We ran r2SCAN+rVV10 on Ge4Pd3 (R-3m) and found that its bulk modulus K is 127 GPa.
We ran r²SCAN on As3Pd3Sr2 (Immm) and found that its average volume per atom is 21.1 Å³/atom.
We ran Boltzmann equation in r2SCAN on Cd2O4Si (Pnma) and found that its r2SCAN BTE coherent share of κ_lat at 300 K is 11.45 %, its κph anisotropy (most conductive over least conductive direction) at T = 300 K in r2SCAN is 1.37, its lattice thermal conductivity along the least conductive direction at 300 K (r2SCAN) is 1.74 W m-1 K-1, its mean phonon Γ/ω (r2SCAN, 300 K) is 3.5 % and its Tr(κL)/3 at 300 K from DFT (r2SCAN) and the Boltzmann transport equation is 1.98 W m-1 K-1.
We ran r²SCAN on a (001)-oriented surface of C4Ta3Zr (I4/mmm) and found that its E_surf is 1.68 J m-2.
When Al5Rh (I4/mcm) is calculated with r²SCAN, the average volume per atom is 16.4 Å³/atom.
When AsCuTe (Pnma) is calculated with r2SCAN+rVV10, the bulk modulus K is 63 GPa.
When KPrTe2 (R-3m) is calculated with r²SCAN, the r2SCAN λep at a hole doping of 0.1 h⁺/atom is 0.19, the Allen–Dynes log-average phonon frequency (0.1 holes/atom, r2SCAN) is 7.1 meV, the superconducting Tc from an anisotropic r2SCAN calculation at a hole concentration of 0.1 per atom is 0.0 K and the r2SCAN superconducting transition temperature at a doping of 0.1 holes per atom is 0.0 K.
When Sc3AuO (Imma) is calculated with r²SCAN, the enthalpy of formation is -1.79 eV atom⁻¹.
We ran derived from displacements and Berry phases for the dielectric response (r2SCAN+U) on CoSb2O6 (P42/mnm) and found that its lowest polar transverse optical phonon frequency ωTO is 213 cm-1.
We ran r2SCAN+rVV10 on Bi5KS8 (Cm) and found that its bulk modulus K is 28 GPa.
We ran r²SCAN on cubic CdMn7O12 and found that its enthalpy of formation is -1.98 eV atom⁻¹.
We ran r²SCAN on Heusler AlCu2Zr (Fm-3m) and found that its G-modulus is 55 GPa and its Young modulus is 147 GPa.
We ran r²SCAN on GaTe (R3m) and found that its r2SCAN λep at a hole doping of 0.1 h⁺/atom is 0.25, its Allen–Dynes log-average phonon frequency (0.1 holes/atom, r2SCAN) is 9.7 meV, its superconducting Tc from an anisotropic r2SCAN calculation at a hole concentration of 0.1 per atom is 0.0 K and its r2SCAN superconducting transition temperature at a doping of 0.1 holes per atom is 0.0 K.
When Cr2O8SeSn (Cmmm) is calculated with r2SCAN+U, the net magnetic moment μ is 0.00 μB/atom.
When Ca2N3V (C2/c) is calculated with r2SCAN+rVV10, the average volume per atom is 13.8 Å³/atom. Measurements on it find a volume of 14.09 Å³/atom (293 K, diffraction).
When W2SbAs3O12 (Pm) is calculated with r²SCAN, the κ_lat along the a axis at 300 K from the phonon Boltzmann equation in r2SCAN is 4.04 W m-1 K-1, the lattice contribution to the thermal conductivity along b at 300 K (Boltzmann transport, r2SCAN meta-GGA) is 7.18 W m-1 K-1, the c-axis lattice thermal conductivity at 300 K from the Boltzmann transport equation with r2SCAN is 4.34 W m-1 K-1, the cutoff MFP giving half of the total lattice thermal conductivity at 300 K by the BTE with the r2SCAN meta-GGA is 20.7 nm, the directionally averaged lattice thermal conductivity κl at 300 K for a monoisotopic composition (Peierls–Boltzmann equation, r2SCAN) is 5.19 W m-1 K-1 and the Γ_4ph/Γ_total of heat-carrying phonons at 300 K (r2SCAN, BTE) is 5.9 %.